Computed values

Within LAK, Pb5SSe2Te2 (R3m) (-1.2% biaxial strain in the (0001) plane) is found to have an effective mass of electrons of 0.17 m_0.
Within PBEsol, SnGeTe2 (P4/mmm) is found to have an a-axis length of 4.318 Å, a unit cell dimension c of 6.111 Å, a mass per unit volume of 6.508 g/cm^3 and a mean nearest-neighbour distance of 3.053 Å.
Within PBE, α-GeTe (R3m) (+2% biaxial strain in the (0001) plane) is found to have a volume per atom of 29.3 Å³ per atom. When unstrained GeTe (Fm-3m) is measured, the volume is 26.81 Å³/atom (diffraction).
Within MACE-MPA-0 (machine-learned potential), GaScO$_{3}$ (C2/m) is found to have a formation energy per atom of -2.88 eV/atom.
Within PBE, SnV$_{3}$ (P6$_{3}$/mmc) (on the lattice of Ti3Sn) is found to have a DOS within ~0.2 eV of E$_{F}$ of 1.416 states/eV per atom.
Within PBEsol, an ultrathin sheet of Sn$_{3}$VS$_{8}$ (+0.75% biaxial strain in its plane) is found to have a theoretical VBM–CBM gap of 0.00 eV.
Within r2SCAN, CdCu$_{2}$GeO$_{4}$ (P-3m1) (remark: doubtful: it includes the strain energy of another functional's geometry) is found to have a formation energy per atom of -0.78 eV/atom.
Na$_{4}$AsF (R-3m) was studied in PET-MAD-S 1.6 (machine-learned potential), where its formation energy per atom equals -1.18 eV/atom.
perovskite lanthanum scandate (+1.5% uniaxial strain along [100]) was studied in MACE-MPA-0 (machine-learned potential), where its volume per atom equals 13.6 Å³ per atom. Experimentally, unstrained LaScO3 (Pnma) has a volume of 13.31 Å³/atom (diffraction).
anatase-type SnO2 (I41/amd) (-2% uniaxial strain along [110]) was studied in HSE06@PBE, where its theoretical VBM–CBM gap equals 3.27 eV. When unstrained SnO2 (rutile, P42/mnm) is measured, the band gap is 3.7 eV.
Within PET-MAD-S 1.6 (machine-learned potential), MgNaP (P6$_{3}$mc) is found to have a volume per atom of 24.9 Å³ per atom.
Within PBEsol, NbHfN$_{2}$ (P-6m2) is found to have a DOS within ~0.2 eV of E$_{F}$ of 0.421 states/eV per atom and an avg. Fermi velocity v$_{F}$ of 3.489 10⁵ m/s.
NbTaAsP (Imm2) (-1.2% biaxial strain in the (010) plane) was studied in PW91, where its DOS within ~0.2 eV of E$_{F}$ equals 0.143 states/eV per atom.
Within PET-OMAD-S (machine-learned potential), MnP-type platinum silicide (+2% uniaxial strain along [100]) is found to have an energy relative to the unstrained structure of 2.350 meV atom⁻¹ and a uniaxial stress (tension positive) of 2.562 GPa.
MoNbS$_{3}$Se (P3m1) (at 4.5 GPa) was studied in PBE+D3(BJ), where its a-axis length equals 3.211 Å, its unit cell dimension c equals 11.61 Å, its mass per unit volume equals 5.833 g/cm^3, its mean nearest-neighbour distance equals 2.435 Å, its minimum first-shell distance around Mo equals 2.391 Å and its longest Mo–neighbour distance in the first coordination sphere equals 2.516 Å.
In$_{4}$Cu$_{3}$Ni$_{5}$ (P3m1) (-1% uniaxial strain along [0001]) was studied in PBEsol, where its strain averaged over the two transverse directions equals 0.249 %.